Computed values

DFT (PBE) predicts that LiCuCl2 (No. 166) (P = 12 GPa) has a hole mass (harmonic mean over directions) of 1.325 m_e.
DFT (r2SCAN) predicts that MgZnO2 (No. 160) (P = 8 GPa) has a hole mass (harmonic mean over directions) of 0.932 m_e.
MS2 gives Mg5HgO6 (P2/m) a hole mass (harmonic mean over directions) of 1.102 m_e.
GFN1-xTB (tight binding) gives SiGe (No. 25) ((001)-plane biaxial strain: +3%, cell clamped out of plane) (remark: doubtful: the gap is so narrow that the bands may be inverted) a hole mass (harmonic mean over directions) of 0.154 m_e.
DFT (PBEsol) predicts that a 2D sheet of Mo2SSe3 has a hole mass (harmonic mean over directions) of 0.646 m_e.
vdW-DF predicts that ZrTi3O8 (No. 65) (-2.4% isotropic strain within the (010) plane) has a hole mass (harmonic mean over directions) of 2.746 m_e.
r2SCAN+rVV10 predicts that Rb4Pd3Ni3S8 (C2) (+2% biaxial strain in the (001) plane) (remark: doubtful) has a hole mass (harmonic mean over directions) of 2.542 m_e.
r2SCAN+rVV10 predicts that a 2D sheet of SnSSe (isotropic in-plane strain of +1.6%) (remark: doubtful) has a hole mass (harmonic mean over directions) of 0.410 m_e.
DFT (r2SCAN) predicts that orthorhombic ZnSiN2 (Pna21) (+0.5% biaxial strain in the (001) plane) has a hole mass (harmonic mean over directions) of 1.140 m_e, an energy relative to the unstrained cell of 0.709 meV/atom and a mean in-plane stress, positive in tension of 2.377 GPa.
DFT (PBEsol) gives a 2D sheet of ZrSnS4 (isotropic in-plane strain of +1%) (remark: doubtful: the gap is so narrow that the bands may be inverted) a hole mass (harmonic mean over directions) of 0.332 m_e.
GFN1-xTB (tight binding) gives 3R-WS2 (No. 160) a hole mass (harmonic mean over directions) of 0.601 m_e. Experimentally, WS2 (single-layer 2H, P63/mmc) has a hole mass of 0.45 m_e (monolayer, doped, 85 K, ARPES).
PBE+D3(BJ) gives Sb2SSeTe (No. 160) ((0001)-plane biaxial strain: +1.5%, cell clamped out of plane) a hole mass (harmonic mean over directions) of 0.227 m_e, an energy relative to the unstrained cell of 4.219 meV/atom and a mean in-plane stress, positive in tension of 1.661 GPa.